Compound; Space group; System; lab value; Functional; Result
Ba3Fe2InO9; P-3m1; Mn substitutional on Fe, 1-in-4 replacement; -; HISS; "density of states within about 0.4 eV of the Fermi level 0.058 states/eV per atom; spin polarisation near the Fermi level 97.90 %; net spin moment of the cell 13 μB; largest spin moment on one atom 3.616 μB"
Nb7Ta; I4/mmm; neutral N interstitial defect, 32-atom supercell; -; PBEsol; density of states within about 0.4 eV of the Fermi level 1.200 states/eV per atom
L12 FeNi3; -; -; ordered moment 2.97 μB (for Fe, neutron diffraction); vdW-DF-cx; "density of states within about 0.4 eV of the Fermi level 0.873 states/eV per atom; spin polarisation near the Fermi level -58.67 %; largest spin moment on one atom 2.897 μB"
N4Ta2TiW; P3m1; Nb substitutional on Ta (site 1 of 2), 1-in-8 replacement; -; HSE06; density of states within about 0.4 eV of the Fermi level 0.174 states/eV per atom
CaPtAs; P-6m2; -; -; WC; density of states within about 0.4 eV of the Fermi level 0.442 states/eV per atom
AlPd4Sr2Zn3; P-4m2; neutral Pd monovacancy (site 1 of 3), 30-atom supercell; -; r2SCAN; density of states within about 0.4 eV of the Fermi level 0.379 states/eV per atom
KBa3Nb4O12; P4/mmm; Cl substituting for O (site 3 of 3), 1 in 24; -; r2SCAN; density of states within about 0.4 eV of the Fermi level 0.251 states/eV per atom
S4Se4VW3; P3m1; -; -; rVV10; "density of states within about 0.4 eV of the Fermi level 0.163 states/eV per atom; spin polarisation near the Fermi level -29.49 %; largest spin moment on one atom 0.798 μB"